Ca₅OTe₄ (I4/mmm) / PBEsol / theoretical energy gap 1.03 eV
Lu₂Ge₂O₅ (P-3m1) / HSEsol / theoretical energy gap 1.46 eV
ordered MoSe₁.₅Te₀.₅ (P3m1), uniaxial strain ε = +1.5% along [0001] / HSE06@PBE / theoretical energy gap 1.09 eV [expt.: MoSe1.5Te0.5 (alloy, P63/mmc): optical gap 1.42 eV (1 layer, photoluminescence peak)]
TiNbNO₃ (P2₁) / PBEsol / theoretical energy gap 2.04 eV
YNi₅ (P6/mmm), under biaxial strain of +3% in the (0001) plane, other dimensions fixed / PBE / theoretical energy gap 0.00 eV [expt.: unstrained YNi5 (Haucke compound, P6/mmm): band gap 0 eV (a metal, no gap)]
ScGa₂Al₂N₅ (C2/m) / HSE06 / theoretical energy gap 3.44 eV
VSnS₃Se (P3m1), uniaxial strain ε = -2.4% along [1-100] / PBE+D3(BJ) / theoretical energy gap 0.00 eV
tausonite (strontium titanate) / GW (G0W0 from LDA) / theoretical energy gap 3.33 eV [expt.: band gap 3.2 eV (cubic perovskite)]
Nb₅N₆ (P6₃/mcm), (11-20) plane strained biaxially by -1.5% / LDA / theoretical energy gap 0.00 eV
Zn4S3Te (Cm), -3% biaxial strain in the (001) plane / PBEsol / theoretical energy gap 0.69 eV
GeSi₂O₆ (C222) / GLLB-SC / theoretical energy gap 7.81 eV
TiWGa₆ (C2/m) / PBE / theoretical energy gap 0.00 eV
BaAl₂ZrO₆ (R32), under 4 GPa pressure / r2SCAN / theoretical energy gap 3.54 eV
CdHgS2 (P-4m2) / WC / theoretical energy gap 0.21 eV
BaCaTi₂O₆ (P4/mmm) / PBEsol / theoretical energy gap 1.72 eV
Ag2Nb4O11 (C2/m) / PBE0 / theoretical energy gap 3.81 eV [expt.: Ag2Nb4O11 (R3c): band gap 3.1 eV]